DFT results

* trigonal Fe2Ni7 in P-31m: r2SCAN with spin-orbit coupling in second variation orbital magnetic moment of the most magnetic atom (r2SCAN) 0.050 Bohr magnetons
* rhombohedral Ti8C5 in R-3m: PBEsol+DMFT at 600 K with a fixed double counting, paramagnetic DMFT spectral gap in the paramagnetic state 0.0 eV, DMFT quasiparticle mass enhancement m*/m_b 1.14, DMFT-calculated electronic heat capacity coefficient per f.u. 6.9 mJ/(mol K²), largest equal-time local moment ⟨m_z²⟩^(1/2) from dynamical mean-field theory (DMFT) 1.56 Bohr magnetons, maximum single-axis long-lived local moment of the paramagnetic phase from DMFT 0.10 Bohr magnetons
* monoclinic Na4MgSi2Se6 in C2: DFT-r2SCAN crystal density 3.50 g/cc, energy above the convex hull of competing phases -15 meV per atom, E_coh per atom 3.48 eV/atom [lab value: density 3.506 g/cm³ (monoclinic, from X-ray cell)]
* cubic TiW7 in Im-3m: PBEsol+DMFT at 600 K with a fixed double counting, paramagnetic DMFT spectral gap in the paramagnetic state 0.0 eV, DMFT quasiparticle mass enhancement m*/m_b 1.01, DMFT-calculated electronic heat capacity coefficient per f.u. 6.1 mJ/(mol K²), DMFT local moment μ_loc (instantaneous) 1.58 Bohr magnetons, long-lived local magnetic moment (DMFT) 0.03 Bohr magnetons
* orthorhombic ZrMnSi in Pnma: DFT-r2SCAN magnetic moment per atom 0.70 μ_B/atom
* rhombohedral Sc2S3 in R-3c: DFT-HSE06 theoretical band gap 2.59 eV [lab value: Sc2S3 (Fddd): optical gap 2.53 eV (at an unstated temperature, by diffuse reflectance, on a powder)]
* Ti3CrGaGe3 in P-31m, double counting: fixed, bands: r2scan, kelvin: 600: r2SCAN+DMFT at 600 K with a fixed double counting relative DMFT spectral weight of the magnetic ions at the poorer gap edge (taken as 0 for no gap or a gap set by a wide band) 0.00 %
* monoclinic Ba2GaGeN in P21/m: DFT-r2SCAN shear elastic modulus 25 GPa, Young's modulus 64 GPa
* trigonal Al2VSe4 in P-3m1: r2SCAN+rVV10 max. atomic moment 2.41 Bohr magnetons, magnetisation μ_0M 0.00 T, energetic preference for ferromagnetism over the lowest-lying alternative ordering -51 meV per magnetic atom
* rhombohedral Ho3ScO6 in R-3: DFT-HSE06 (remark: 4f levels left out) theoretical minimum direct band gap 6.14 eV, theoretical SOC-corrected band gap 6.11 eV
* orthorhombic RbLiPbO3 in Cmcm: r2SCAN+rVV10 magnetic moment per atom 0.00 μ_B/atom
* NbNiB2 in Pnma: DFT-r2SCAN bulk modulus B_0 286 GPa
* triclinic RuC4O4F6 in P-1: r2SCAN+rVV10 bulk modulus B_0 15 GPa
* C54 TiSi2 in Fddd: DFT-r2SCAN magnetic moment per atom 0.00 μ_B/atom
* rhombohedral Bi6NpO12 in R-3: DFT-HSE06 ΔH_f -1.52 eV/atom
* weberite-type Gd3NbO7 in Cmcm: DFT-r2SCAN (remark: the magnetic order is undecided) magnetic moment per atom 0.00 μ_B/atom
* Mo3B2 in P4/mbm: DFT-r2SCAN shear elastic modulus 185 GPa, Young's modulus 465 GPa
* Hg3BeTe4 in P-43m: DFT-HSE06 HSE06 bulk modulus 45 GPa, G_HSE06 20 GPa, Young's modulus calculated with HSE06 52 GPa
* ZrAuIn in F-43m, temperature: 300, doping: 20: r2SCAN with spin-orbit coupling n-type conductivity mass at 300 K and a doping level of 10²⁰ cm⁻³ 0.46 m0, n-type PF_max (300 K, τ = 10 fs) 11.1 μW/(cm K²), maximum n-type power factor along the best axis at 300 K (τ = 10 fs) 11.1 μW/(cm K²), conductivity effective mass at a hole concentration of 10²⁰ cm⁻³ and 300 K 1.41 m0, (S²σ)_max for hole doping (CRTA, τ = 10 fs, T = 300 K) 10.0 μW/(cm K²), doping-optimized p-type power factor along the most favorable axis at 300 K for a 10 fs scattering time 10.0 μW/(cm K²)
* Zn(OH)2 in P212121, (110) surface: r2SCAN+rVV10 E_surf 0.75 J/m^2
* hexagonal KZnSb in P63/mmc: DFT-r2SCAN bulk modulus B_0 29 GPa
* (11-1) monoclinic Cu2HgGeSeS3 surface in Cm: DFT-r2SCAN E_surf 0.43 J/m^2
* rhombohedral NaBa3SbO6 in R-3c: DFT-r2SCAN bulk modulus B_0 90 GPa
* rhombohedral La2NF in R-3m: DFT-r2SCAN crystal density 7.04 g/cc, energy above the convex hull of competing phases 60 meV per atom, E_coh per atom 5.66 eV/atom, Fermi-level density of states 0.31 per eV per atom